DFT results

| formula | space group | case | experiment | method | remark | calculated bandgap [eV] |
|---|---|---|---|---|---|---|
| Li2CdMn3O8 | R-3m | -3% biaxial strain in the (11-20) plane | - | PBE | - | 0.7 |
| cubic perovskite lead hafnate | - | - | PbHfO3 (perovskite, Pbam): band gap = 3.4 eV (optical measurement) | PBEsol | - | 2.3 |
| rutile-type zinc fluoride | - | - | band gap = 7.0 eV | HSE06 | - | 6.2 |
| ordered In₀.₅Ga₀.₅S | #160 | - | - | r²SCAN+D3(BJ)-ATM | - | 1.5 |
| ordered Mg₀.₅Zn₀.₅Se | #123 | applied [110]–[001] shear of +2.25% | - | LDA | - | 0.0 |
| VWCN | #31 | - | - | PBE | - | 0.0 |
| Pb₂SnTiO₆ | #99 | - | - | PBEsol | - | 2.2 |
| TaVS₅ | #6 | - | - | r²SCAN+D3(BJ)-ATM | - | 0.0 |
| ordered Ge₀.₅Si₀.₅O₂ | #65 | (001) in-plane biaxial strain of -0.8% | - | PBE | - | 2.8 |
| MoSeTe | - | two-dimensional crystal | - | PBE | doubtful: the gap is so narrow that the bands may be crossed or inverted | 0.1 |
| MgO (magnesium oxide) | - | - | band gap = 7.7 eV (direct, optical) | SCAN | - | 5.7 |
| K₃FeF₆ | #225 | - | - | mBJ | - | 3.9 |
| Al₃As₂Sb | #8 | - | - | GW (G₀W₀@PBE) | - | 1.7 |
| HfNbN2 | P4/mmm | on the lattice of HfVN2 | - | LAK | - | 0.0 |
| Sc2AlInN4 | Cm | - | - | B3LYP | - | 2.9 |
| Y₄AlN₅ | #12 | - | - | PBE | - | 0.4 |
| ordered In₀.₅Ga₀.₅N | #156 | - | In0.5Ga0.5N (alloy, wurtzite, P63mc): band gap = 1.75 eV (film, 295 K, optical absorption) | PBE | - | 0.4 |
| TiSn₂S₃Se₃ | - | two-dimensional crystal | - | HSE06 | - | 0.9 |
| Ni3Pt | Imm2 | - | - | PBE | - | 0.0 |
| marcasite-type ruthenium diphosphide | - | uniaxially strained by +3% along [100], zero transverse strain | unstrained RuP2 (Pnnm): optical gap = 0.8 eV (300 K, direct) | PBEsol | - | 0.3 |
| BN (boron nitride) | #216 | - | band gap = 6.0 eV (cubic, uncertainty 0.5 eV, X-ray emission spectra) | LDA | - | 4.5 |
| GaAl2B3N6 | Amm2 | - | - | r²SCAN+D3(BJ) | - | 3.6 |
| Zn₇S₄Se₃ | #160 | R3m atomic arrangement with 29% mixed pairs | - | PBE0 | - | 3.2 |
| Ta3NbC4 | R-3m | -1.5% biaxial strain in the (0001) plane | - | PBE | - | 0.0 |
| Zr₃Fe₆Sn₂C | #164 | - | - | revPBE | - | 0.0 |
| FeCoO₂ | #156 | uniaxially strained by +1.5% along [0001], zero transverse strain | - | vdW-DF-C09 | - | 0.0 |
| Sb₆Al₂N₇P | #8 | - | - | HSE06 | - | 0.0 |
| Ba₂BiNbO₆ | #25 | - | Ba2BiNbO6 (double perovskite, R-3): band gap = 2.8 eV (film, 300 K, UV-vis-NIR absorption) | rVV10 | - | 1.4 |
| TaNbC2 | P-6 | - | - | PBEsol | - | 0.0 |
| SbAs | R3m | +4.5% shear strain between [11-20] and [0001] | unstrained SbAs (R3m): band gap = 0 eV (metallic, no gap) | LDA | - | 0.0 |
| Ba₃BPO₇ | #186 | +0.75% [0001] uniaxial strain | - | r2SCAN | - | 3.9 |
| half-Heusler NbCoSb | - | - | - | LDA | - | 0.0 |